DFT results

Formula, Symmetry, Case, Theory, Remark, Result, experimental value
Co1 N1, "Fm-3m, No. 225", -, RPA@PBEsol, doubtful: it includes the strain energy of another functional's geometry, energy of formation 0.52 eV/atom, -
ordered PbSe0.5Te0.5, "R-3m, No. 166", -, DFT (PBEsol), -, volume 30.7 Å³/atom, -
Au1 Ga2 Ta1, "P4/mmm, No. 123", -, DFT (PBEsol), -, elastic Debye temperature 253.8 K, -
ordered Rb0.5K0.5Br0.5I0.5, "P4/mmm, No. 123", -, DFT-LDA, without LO-TO splitting, top optical phonon 130 cm-1, -
ordered Ba0.5Ca0.5Mn4As2, "P2/m, No. 10", -, r2SCAN+rVV10, "doubtful: the cells may be in different spin or electronic states, so their differences needn't come from the stated change", density of states within about 0.4 eV of the Fermi level 0.411 states/eV per atom; spin polarisation near the Fermi level -41.34 %; largest spin moment on one atom 4.104 μB, -
C26H16O2, "P2_1/c, No. 14", (010)-plane biaxial strain: +2%, r2SCAN+D3(BJ), -, hole mass (harmonic mean over directions) 2.083 m_e, -
Sc3 Te4, "C2/m, No. 12", -, DFT (PBEsol), -, density of states within about 0.2 eV of the Fermi level 0.509 states/eV per atom, -
cubic Nb3Sn, -, -, DFT (r2SCAN), -, volume 18.6 Å³/atom, volume 18.64 Å³/atom (diffraction)